Simulation summary

PBEsol run on Cu₂WO₅ (C2/m) (remark: doubtful) finished: volume = 13.4 Å³ per atom
r²SCAN+rVV10 run on MgNi₂Cl₆ (C2/m) finished: volume = 20.5 Å³ per atom
r2SCAN run on Sn4SiGe3 (R3m), +1.5% uniaxial strain along [0001] finished: volume = 28.7 Å³ per atom
rVV10 run on C10H2Br2O2S2 (C2/c) finished: volume = 14.3 Å³ per atom [measured: volume = 14.72 Å³/atom (100 K, diffraction)]
LDA run on Cu2ZnO4 (Fd-3m) (remark: doubtful) finished: volume = 9.9 Å³ per atom
r2SCAN run on CdCuZn2O4 (P2/m), at 8 GPa finished: volume = 10.2 Å³ per atom
r2SCAN run on Sr₂TiSnO₆ (Fm-3m) finished: volume = 12.7 Å³ per atom
SevenNet-l3i5 (machine-learned potential) run on MgPb₃Sn₂Se₆ (P3m1), -2% axial strain in the [11-20] direction finished: volume = 27.6 Å³ per atom
PBEsol run on ordered RuCoSi₀.₇₅Ge₀.₂₅ (Pm) finished: volume = 11.8 Å³ per atom
r2SCAN run on Y₃Cr₅O₁₂ (Ia-3d) finished: volume = 11.9 Å³ per atom
PBEsol run on Y₂OsPt₃Si₄ (P-4m2), -1.2% equibiaxial strain in (001) finished: volume = 16.5 Å³ per atom
PBEsol run on Fe₂InN (P6₃/mmc) finished: volume = 11.6 Å³ per atom
r2SCAN run on RuAl2Mo2C5 (R3m) finished: volume = 10.0 Å³ per atom
HSE06 run on UPS (P4/nmm) (remark: doubtful) finished: volume = 19.9 Å³ per atom [measured: volume = 19.34 Å³/atom (diffraction)]
HSE06 run on ordered Ba₀.₅Ca₀.₅Ag₂GeS₄ (P222) finished: volume = 22.9 Å³ per atom
PET-MAD-S 1.6 (machine-learned potential) run on NiPdSi₂O₈ (Imm2) finished: volume = 8.7 Å³ per atom